At the DFT-r2SCAN level, garnet-type Cd3Sc2Ge3O12 shows a quadrupole coupling size (O) of 5.22 MHz and a highest NQR line (O) of 1.56 MHz.
According to r²SCAN+rVV10, CsSrI3 (#63) has a distance to the next valence band of 0.00 eV.
According to DFT-r2SCAN, BaWN3 (#12) has a shear modulus of 42.4 GPa, a Young's modulus of 113 GPa, a Poisson ratio of 0.33, a density of 7.14 g/cm³, a hydrostatic bulk modulus of 112 GPa and a universal anisotropy index of 0.56.
According to DFT-r2SCAN, Mg6AgGa3 (#11) has a volume of 19.1 Å³ per atom.
According to r²SCAN+U, CsMnPuCl6 (P312) has an electrons per atom (filled shells, Cs 5p) of 6.0, a band centre from the valence band top (filled shells, Cs 5p) of -7.45 eV, an electrons per atom (filled shells, Mn 3d) of 5.2, a band centre from the valence band top (filled shells, Mn 3d) of -3.39 eV, an electrons per atom (filled shells, Pu 6d) of 1.7 and an electrons per atom (filled shells, Pu 5f) of 5.2.
At the DFT-r2SCAN level, cubic Laves phase ZrNi2 shows a reflectance (450 nm) of 52 %, a reflectance (550 nm) of 63 %, a reflectance (633 nm) of 68 % and a reflectance (650 nm) of 69 %.
According to DFT-r2SCAN, Mg2Zn3Al (#166) has a plasma frequency of 6.74 eV, a rms Fermi velocity of 9.49 ×10⁵ m/s, a resistivity times mean free path of 11.0 ×10⁻¹⁶ Ω m², a lowest plasma frequency of 6.63 eV, a highest plasma frequency of 6.79 eV and a resistivity times mean free path along best axis of 11.0 ×10⁻¹⁶ Ω m².
At the r²SCAN+rVV10 level, NaLi2SbCl8 (#2) shows a quadrupole coupling size (Li) of 0.111 MHz, a highest NQR line (Li) of 0.059 MHz, a field gradient Vzz (Sb) of -4.36 ×10²¹ V/m², a field gradient's asymmetry (Sb) of 0.96, a quadrupole coupling size (Sb) of 57.2 MHz and a highest NQR line (Sb) of 15.2 MHz.
At the DFT-r2SCAN level, Heusler Co2TiSn (Fm-3m) shows a reflectance (450 nm) of 57 %, a reflectance (550 nm) of 61 %, a reflectance (633 nm) of 55 % and a reflectance (650 nm) of 53 %.
At the DFT-r2SCAN level, Sr4AlSn8 (#25) shows a plasma frequency of 3.90 eV, a rms Fermi velocity of 6.06 ×10⁵ m/s, a resistivity times mean free path of 21.5 ×10⁻¹⁶ Ω m², a lowest plasma frequency of 1.27 eV, a highest plasma frequency of 4.76 eV and a resistivity times mean free path along best axis of 14.7 ×10⁻¹⁶ Ω m².
At the DFT-r2SCAN level, Y4CoAl (F-43m) shows a states at the Fermi level of 0.58 per eV per atom.
According to DFT-r2SCAN, P-phase NaNbO3 (#57) has a volume of 11.9 Å³ per atom. Experimentally, it has a volume of 11.92 Å³/atom (diffraction).